Calculated properties

HSE gives C$_{12}$H$_{8}$Cu$_{3}$N$_{14}$O$_{6}$ in P$\bar{1}$ a calculated band gap of 2.69 eV. HSE gives ThBrCl$_{3}$ in Cmcm a calculated band gap of 4.22 eV. HSE predicts that the cesium lanthanum plutonium telluride Cs$_{4}$La$_{3}$PuTe$_{8}$ in R$\bar{3}$m has a calculated band gap of 1.92 eV. HSE gives the rubidium sodium calcium chloride Rb$_{2}$NaCaCl$_{5}$ in Cmcm a calculated band gap of 6.15 eV. In experiments on EuPtGe (P213), the band gap is 0 eV (metallic, no gap). r²SCAN predicts that the europium platinum germanide EuPtGe in P2$_{1}$3 has a calculated band gap of 0.00 eV. r²SCAN+rVV10 gives Pb$_{4}$Bi$_{2}$Te$_{2}$Se$_{5}$ in R$\bar{3}$m a calculated band gap of 0.58 eV. HSE predicts that the barium bismuth copper oxide Ba$_{2}$BiCu$_{4}$O$_{8}$ in Cmmm has a calculated band gap of 0.00 eV. GW (G₀W₀@r²SCAN) predicts that KZn4Sb3O12 in R3 has a calculated band gap of 4.27 eV. r²SCAN+rVV10 predicts that CeNI in P4/nmm has a calculated band gap of 1.37 eV. HSE predicts that the strontium titanium vanadium oxide Sr$_{3}$Ti$_{2}$VO$_{9}$ in C2/m has a calculated band gap of 2.14 eV. HSE gives the cesium indium vanadium bromide Cs$_{2}$InVBr$_{6}$ in Fm$\bar{3}$m a calculated band gap of 1.33 eV. r²SCAN gives RbUPuO6 in C2/m a calculated band gap of 1.17 eV. r²SCAN predicts that the scandium nickel phosphide Sc$_{2}$Ni$_{4}$P$_{3}$ in P$\bar{6}$2m has a calculated band gap of 0.00 eV. HSE predicts that SnO$_{2}$Se$_{2}$Cl$_{8}$ in C2/c has a calculated band gap of 4.03 eV. HSE gives TlYMgBr6 in P-31c a calculated band gap of 4.48 eV. HSE gives KHgIBr$_{2}$ in P2$_{1}$/m a calculated band gap of 3.01 eV. HSE predicts that SrGe$_{2}$ (strontium digermanide) in P6$_{3}$mc has a calculated band gap of 0.00 eV. Measurements on HfGeTe4 (Cmc21) find an optical gap of 0.6 eV (assuming an indirect gap, at room temperature, from a Tauc plot of absorption). GW (G₀W₀@r²SCAN) predicts that HfGeTe$_{4}$ in Cmc2$_{1}$ has a calculated band gap of 0.84 eV. HSE predicts that C$_{12}$H$_{14}$Cl$_{2}$I$_{4}$N$_{2}$Pb in P2$_{1}$/c has a calculated band gap of 2.85 eV. HSE gives Na$_{2}$Se$_{3}$ (disodium triselenide) in Pnma a calculated band gap of 1.40 eV. HSE gives Ti$_{2}$Te$_{2}$S in P2$_{1}$/m a calculated band gap of 0.00 eV. r²SCAN+rVV10 gives C$_{12}$H$_{17}$NO$_{3}$ in P$\bar{1}$ a calculated band gap of 4.78 eV. HSE gives YCo$_{2}$GeN in Cmcm a calculated band gap of 0.00 eV. r²SCAN+rVV10 predicts that RbK2Hg2Br7 in I4/mmm has a calculated band gap of 0.40 eV. HSE predicts that the lithium calcium lanthanum selenide LiCa$_{2}$LaSe$_{4}$ in P2/m has a calculated band gap of 2.11 eV. HSE predicts that In3AlTe4 in Pmn21 has a calculated band gap of 0.00 eV. HSE gives the cesium actinium zinc oxide CsAcZnO$_{3}$ in P2$_{1}$/m a calculated band gap of 3.56 eV. HSE predicts that the manganese cobalt phosphide MnCo$_{3}$P$_{4}$ in Pm has a calculated band gap of 0.00 eV. r²SCAN predicts that intermetallic YMgRh$_{4}$In$_{2}$ in P4/mmm has a calculated band gap of 0.00 eV. r²SCAN+rVV10 predicts that the rubidium lithium cerium sulfide Rb$_{2}$Li$_{2}$CeS$_{4}$ in C2/m has a calculated band gap of 1.31 eV. HSE gives Bi25GaO39 in P1 a calculated band gap of 3.42 eV. r²SCAN gives intermetallic ScAg$_{6}$Zn$_{5}$ in Cmmm a calculated band gap of 0.00 eV.